First-principles data

crystal; space group; system; functional; remark; result; experiment
SnSi6Ge7; R3; -0.8% (0001) biaxial strain; GFN1-xTB (tight binding); -; "mh* (harmonic average over directions) 0.184 m_e; E_strain 1.480 meV atom⁻¹; mean in-plane stress σ∥ (positive = tensile) -1.256 GPa"; -
MnSnNP; P3m1; +1% uniaxial strain along [1-100], other dimensions held; PBEsol; -; magnetic moment per atom 0.49 Bohr magnetons per atom; -
AlN; -; -0.5% (10-10) biaxial strain; GW (G0W0@PBE); -; theoretical E_gap 5.68 eV; unstrained AlN (2H, P63mc): band gap 6.2 eV (300 K)
AlNiMo2; Fm-3m; at p = 6 GPa; PBE; -; "N(E) within ~0.2 eV of EF 0.905 states/eV per atom; mean Fermi velocity ⟨vF⟩ 3.197 10⁵ m/s"; -
rhombohedral Cr2Se3; R-3; +1.2% (0001) biaxial strain; PBE; -; magnetic moment per atom 1.20 Bohr magnetons per atom; -
Zn3MgO4; Pm; at p = 2 GPa; GW (G0W0@PBE); -; theoretical E_gap 2.49 eV; Mg0.25Zn0.75O (alloy, wurtzite, P63mc): band gap 3.8 eV (film, 300 K, optical absorption)
Cu5Ag2Co; P3m1; -; PET-OMat-S (machine-learned potential); -; lowest optical-branch frequency at the BZ center (negative for an imaginary mode) 35.92 cm^-1; -
Pt6MgBaO8; Pm-3; -; PBE; -; E_form -0.92 eV atom⁻¹; -
NbW6; Fmmm; -; PET-MAD-S 1.6 (machine-learned potential); -; E_form -0.02 eV atom⁻¹; -
V6As5P; P-62m; at p = 6 GPa; PBE; -; theoretical E_gap 0.00 eV; -
Ta2NbTi2C5; R3m; -1.5% biaxial strain in (0001), no Poisson relaxation; PBE; -; "N(E) within ~0.2 eV of EF 0.297 states/eV per atom; E_strain 11.17 meV atom⁻¹; mean in-plane stress σ∥ (positive = tensile) -11.22 GPa"; -
CdZn7Te8; R3m; -; PBE; -; electron effective mass 0.07 m_e; -
ZnPb3MgTe5; Cm; -; SevenNet-l3i5 (machine-learned potential); -; E_form -0.44 eV atom⁻¹; -
Ru3W; Pm-3m; same cell size and shape as NbRu3; PET-OMat-S (machine-learned potential); -; "modulus of rigidity (Hill average) 142.8 GPa; polycrystalline Young's modulus (Hill) 361.5 GPa; C11 377.5 GPa; C12 197.2 GPa; C44 194.3 GPa; νH 0.266"; -
Sb2Te3; -; freestanding sheet; PBE; -; "cell parameter a 4.310 Å; average distance from each atom to its closest neighbor 3.054 Å; vertical height h between the lowest and highest atoms 7.414 Å"; -
VAg3O4; P-1; +3% biaxial strain in (001), no Poisson relaxation; HSE06; -; theoretical direct gap Eg,dir 2.620 eV; -
Mo4TaTi; P2/m; -1.5% (001) biaxial strain; LDA; -; volume per atom 15.2 A^3/atom; -
M'-TaYO4; P2/c; uniaxial strain ∥ [010]: -1%; PBEsol; -; mh* (harmonic average over directions) 1.944 m_e; -
SnGeSi2O8; Cmmm; -; PBE+D3; -; relative energy vs. Immm ordering -3.329 meV atom⁻¹; -
sulvanite-type Cu3TaS4; P-43m; -; PBEsol; -; volume per atom 20.1 A^3/atom; -
wurtzite InP; -; uniaxial strain ∥ [1-100]: +1.6%; PBEsol; -; "E_strain 1.753 meV atom⁻¹; σ_uniaxial (tensile > 0) 1.416 GPa"; -
HfZrTi2S8; P3m1; -; PBE+D3(BJ); -; E_form -1.53 eV atom⁻¹; -
Hf2GeSiO8; Cmm2; -; PBE; -; mh* (harmonic average over directions) 2.111 m_e; -
Cd2HgSeTe2; P3m1; -; Stillinger-Weber (force field); -; lowest optical-branch frequency at the BZ center (negative for an imaginary mode) 38.75 cm^-1; -
MgLi6Cl8; Fm-3m; -1.5% (110) biaxial strain; LDA; -; "E_strain 2.301 meV atom⁻¹; mean in-plane stress σ∥ (positive = tensile) -1.218 GPa"; -
WC2; P6222; -; rev-vdW-DF2; doubtful; electronic DOS g(EF) 0.324 states/eV per atom; -
VNb2Ta2C5; Imm2; -; PBE; -; N(E) within ~0.2 eV of EF 0.414 states/eV per atom; -
rock-salt KF; -; at p = 8 GPa; PBE; -; volume per atom 16.6 A^3/atom; KF (Fm-3m) at ambient pressure: volume 19.11 Å³/atom (diffraction)
Nb2CB; R-3m; -; PBE; doubtful: it includes the strain energy of another functional's geometry; E_form -0.64 eV atom⁻¹; -
GeBiSb3Te7; P3m1; -; rev-vdW-DF2; -; volume per atom 32.0 A^3/atom; -
ZrSSe; -; freestanding sheet, same cell size and shape as TiSSe; r2SCAN; -; work function φ 5.50 eV; -
V3Al3N8; R3; -; PBEsol; -; "cell parameter a 9.699 Å; unit-cell edge length c 5.856 Å; density 3.612 g cm⁻³; average distance from each atom to its closest neighbor 1.777 Å"; -